First-principles data

* CrRu4 (I4/m): PBEsol+DMFT largest lasting moment of a d shell in the paramagnet 0.643 μB, largest instantaneous moment of a d shell 2.192 μB, mass enhancement of the quasiparticles 1.344
* CsRbK2Sr4Bi4 (I4mm), biaxial ε∥ = +0.8%, (001) plane: r2SCAN meta-GGA volume 48.3 Å³ per atom
* tetragonal BiOBr (P4/nmm): rev-vdW-DF2 volume 21.2 Å³ per atom [observed: volume 20.64 Å³/atom (diffraction)]
* Nb4Pt3Rh (Pmmm): DFT (PBEsol) bulk modulus 254 GPa
* Bi3S4 (R-3m): vdW-DF3-opt2 density of states within about 0.2 eV of the Fermi level 0.354 states/eV per atom
* TiTa7 (P4/mmm), uniaxial strain ∥ [001]: +1%: MACE-MPA-0 (machine-learned potential) volume 18.1 Å³ per atom
* BaCu2P2 (I4/mmm): r2SCAN meta-GGA density of states within about 0.2 eV of the Fermi level 0.491 states/eV per atom
* Ag2FeSiS4 (Pc), all spins aligned parallel: GAM net magnetic moment 0.50 μB per atom
* FeCo9Pt2 (P3m1): DFT-LDA calculated band gap 0.00 eV
* Ca4As2BrI (R-3m): r2SCAN meta-GGA density 3.604 g/cm³, mean distance to the nearest neighbour 3.010 Å, lattice constant a 4.355 Å, lattice constant c 43.52 Å, mean distance from the As site to its 6 nearest neighbours 2.906 Å
* C10H6Se2 (P-1), biaxial ε∥ = +1%, (001) plane: rVV10 calculated band gap 2.08 eV
* PdCo4 (C2/m): SevenNet-l3i5 (machine-learned potential) formation energy 0.03 eV per atom
* In3B2AsSb4 (Imm2): DFT (PBEsol) formation energy 0.31 eV per atom
* BiNi2GaO6 (R3): DFT (PBEsol) density of states within about 0.2 eV of the Fermi level 0.324 states/eV per atom, spin polarisation near the Fermi level -35.97 %, shear modulus (Hill average) 61.54 GPa, Young's modulus (Hill average) 164.2 GPa, elastic constant C11 292.7 GPa, elastic constant C12 156.5 GPa
* ilmenite CdTiO3 (R-3): r2SCAN meta-GGA lattice constant a 5.260 Å, lattice constant c 14.92 Å, density 5.805 g/cm³, mean distance to the nearest neighbour 1.958 Å, shortest distance from Cd to its first shell of neighbours 2.230 Å, longest distance from Cd to its first shell of neighbours 2.422 Å [observed: a = 5.248, c = 14.906 Å (ilmenite, low-temperature form), density 5.8 g/cm³ (ilmenite)]
* In2Ga2BAs5 (Cm), uniaxial strain ∥ [100]: +1%: HSE06 hybrid DFT volume 22.9 Å³ per atom
* Na2CN2 (C2/m), +2% biaxial strain in the (001) plane, other dimensions held: PET-OMat-S (machine-learned potential) energy relative to the unstrained cell 2.917 meV/atom, mean in-plane stress, positive in tension 1.644 GPa
* Sc3In3SnSe8 (R-3m): MACE-MPA-0 (machine-learned potential) (remark: without LO-TO splitting) highest zone-center phonon frequency 241 cm⁻¹
* C24H20Si (P-42_1c): rVV10 mean electron effective mass 1.71 electron masses
* La2ScFeO6 (P-6m2): PBEsol+SOC largest spin moment on one atom 3.906 μB, largest orbital moment on one atom, in size 0.022 μB
* LaFe2Ge (P6_3/mmc): HSE06 hybrid DFT (remark: doubtful: the cell isn't fully relaxed; without LO-TO splitting) highest zone-center phonon frequency 253 cm⁻¹
* Hf2VGe2 (P4/mbm): r2SCAN meta-GGA bulk modulus 157 GPa
* InGaSTe (Ima2), P = 4.5 GPa: HSE06 hybrid DFT lattice constant a 6.631 Å, density 5.933 g/cm³, mean distance to the nearest neighbour 2.721 Å
* Pb5S2SeTe2 (I4mm), biaxial ε∥ = +0.8%, (110) plane: LAK volume 34.0 Å³ per atom